Computed values

NaY₂ScS₄ (space group C2/m, No. 12), (010) surface plane, slab thickness = 7.7 Å; DFT-PBE; work function Φ 2.83 eV
2H graphite (carbon), 2D sheet, 2 monolayers; DFT-HSE06; work function Φ 4.36 eV; vs observed: C (graphene, P63/mmc): work function = 4.5 eV (monolayer, UPS)
cobalt monoboride (space group Pnma, No. 62), (010) surface plane, slab thickness = 9.1 Å; WC; work function Φ 5.18 eV
Pd₂PtCo₃O₆ (space group C2/m, No. 12), (100) surface plane, slab thickness = 4.9 Å; DFT-r2SCAN; work function Φ 4.95 eV
IrCuAl₂ (space group P6₃mc, No. 186), (10-10) surface plane, slab thickness = 3.6 Å; revPBE; work function Φ 4.10 eV
TiSb2 (space group I4/mcm), (101) surface, 4.3 Å film; DFT-PBEsol; work function Φ 4.51 eV
TiIrSi₂ (space group P2₁/m, No. 11), (010) surface plane, slab thickness = 6.0 Å; DFT-PBE; work function Φ 4.48 eV
ordered Sn₀.₅Ge₀.₅SSe (space group Pm, No. 6), 2D sheet, 3 monolayers; rev-vdW-DF2 (remark: doubtful); work function Φ 5.66 eV
C49-titanium disilicide, (001) surface plane, slab thickness = 7.1 Å; DFT-PBE; work function Φ 4.43 eV; vs observed: TiSi2 (Fddd): work function = 3.95 eV
TiNbO₄, (100)-cut slab, thickness ≈ 10 Å, indexed as {110} in the underlying tetragonal cell, Se substituted for the outermost O; DFT-PBE; work function Φ 5.07 eV
InVC₂ (space group P6₃mc, No. 186), (10-10) surface plane, slab thickness = 11.8 Å; DFT-PBEsol; work function Φ 4.91 eV
niobium disulphide (space group P4₂/mnm, No. 136), (110) surface plane, slab thickness = 8.5 Å; DFT-PBEsol; work function Φ 5.24 eV
yttrium nickel borocarbide (space group I4/mmm, No. 139), (100) surface plane, slab thickness = 7.0 Å; DFT-PBEsol; work function Φ 4.18 eV
Ge2SSe, In substituting for Ge (next to 2 S and 1 Se) in a sheet, 1 in 16; DFT (LDA); work function Φ 4.66 eV
epsilon-FeSi-type nickel monosilicide, (001) surface plane, slab thickness = 8.9 Å; DFT (LDA); work function Φ 4.89 eV; vs observed: NiSi (Pnma): work function = 4.84 eV (approximate value)
hcp cadmium metal, (0001) surface plane, slab thickness = 11.3 Å; DFT-PBEsol (remark: doubtful: the k-mesh, or the interpolation on it, may be too coarse); work function Φ 4.13 eV; vs observed: Cd (P63/mmc): work function = 4.22 eV (polycrystal or average over low-index faces)
Fe₅Co (space group Cmmm, No. 65), (010) surface plane, slab thickness = 6.0 Å; DFT-PBE; work function Φ 4.84 eV
YSc2N3 (space group Immm), (010) surface, 9.3 Å film; DFT (LDA); work function Φ 3.68 eV
Ta₂WS₆, 2D sheet; DFT-HSE06 (remark: doubtful: this k-mesh is coarse for a metal); work function Φ 6.19 eV
aluminum (space group Fm-3m, No. 225), (001) surface plane, slab thickness = 10.1 Å; DFT (LDA); work function Φ 4.42 eV; vs observed: work function = 4.41 eV (fcc, (001) face)
alpha-Sn (space group Fd-3m), (110) surface, 18.8 Å film, hydrogen-capped; DFT (LDA) (remark: doubtful); work function Φ 4.67 eV
W₂MoSi₆ (space group Fmmm, No. 69), (001) surface plane, slab thickness = 13.7 Å; DFT-PBEsol; work function Φ 4.40 eV
VCoSi (space group Pnma, No. 62), (100) surface plane, slab thickness = 11.8 Å; RPBE; work function Φ 4.56 eV
Ti₂NbAl₃ (space group P-3m1, No. 164), (10-10) surface plane, slab thickness = 3.9 Å; DFT-PBE; work function Φ 4.07 eV